Cd2SSe (R-3m) | PBEsol | V/N: 21.1 Å3/atom
InPd2As (Pmn21) | LDA (remark: doubtful: it includes the strain energy of another functional's geometry) | E_f: -0.42 eV/atom
wurtzite ZnO | PBE+D3(BJ) | Voigt–Reuss–Hill shear modulus: 38.28 GPa | E_VRH: 105.1 GPa | elastic stiffness constant C11: 191.9 GPa | elastic stiffness constant C12: 118.1 GPa | elastic stiffness constant C13: 104.0 GPa [experiment: shear modulus 44.2 GPa, Young's modulus 122 GPa (single crystal), C11 210 GPa (single crystal), C12 121.1 GPa (single crystal, 300 K), C13 105.1 GPa (single crystal, 300 K)]
cubic TiBaO3 (Pm-3m), uniaxial strain ∥ [110]: -1.6% | r2SCAN | lowest zone-centre optic mode frequency (negative when imaginary): -240.7 cm⁻¹
TiB (Pnma), +2% (100) biaxial strain | PBE | calculated E_gap: 0.00 eV [experiment: unstrained TiB (Pnma): band gap 0 eV (a metal, no gap)]
Al5YN6 (P2/m) | PBEsol | average electron effective mass: 0.41 mₑ
ordered In0.5Ga0.5AlO3 (R3), ε_biax = -3.6% in the (0001) plane, all other strains zero | SCAN | hole effective mass (harmonic mean over directions): 2.517 mₑ
ordered Sn0.2Ge0.4Si0.4 (Cm), -3% (100) biaxial strain | PBEsol | lattice parameter along the a axis: 13.47 angstrom | b-axis length: 3.941 angstrom | c lattice constant: 9.660 angstrom | mass density: 4.675 g/cc | mean nearest-neighbor separation: 2.399 angstrom | min. Ge–1NN distance: 2.378 angstrom
ScBe5 (P6/mmm) | LDA | D(E) averaged from about 0.2 eV below to about 0.2 eV above EF: 0.283 states/eV per atom
Hg9Co2K (P6/mmm) | r²SCAN+rVV10 | net magnetization: 0.30 μ_B/atom
NbWS4 (Cm), -1% biaxial strain in the (100) plane | GFN1-xTB (tight binding) | D(E) averaged from about 0.2 eV below to about 0.2 eV above EF: 0.693 states/eV per atom | mean in-plane stress σ∥ (positive = tensile): -1.936 GPa
Al2O3 (R3m), -3% biaxial strain in the (0001) plane | PET-OMAD-S (machine-learned potential) | lowest zone-centre optic mode frequency (negative when imaginary): 204.0 cm⁻¹
Co4HfZrSi4 (C2/m), -1% biaxial strain in the (100) plane | PET-OMAD-S (machine-learned potential) | V/N: 12.9 Å3/atom
Cd6S4SeTe (P3m1) | PET-OMat-S (machine-learned potential) | elastic stiffness constant C44: 13.70 GPa
Cu2InGaO4 (P-3m1), -1.2% biaxial strain in the (0001) plane | MACE-MPA-0+D3(BJ) (machine-learned potential) | ΔE vs. the undeformed cell: 2.336 meV/atom | mean in-plane stress σ∥ (positive = tensile): -2.483 GPa
cubic NbCaO3 | LDA | bulk elastic modulus: 207 GPa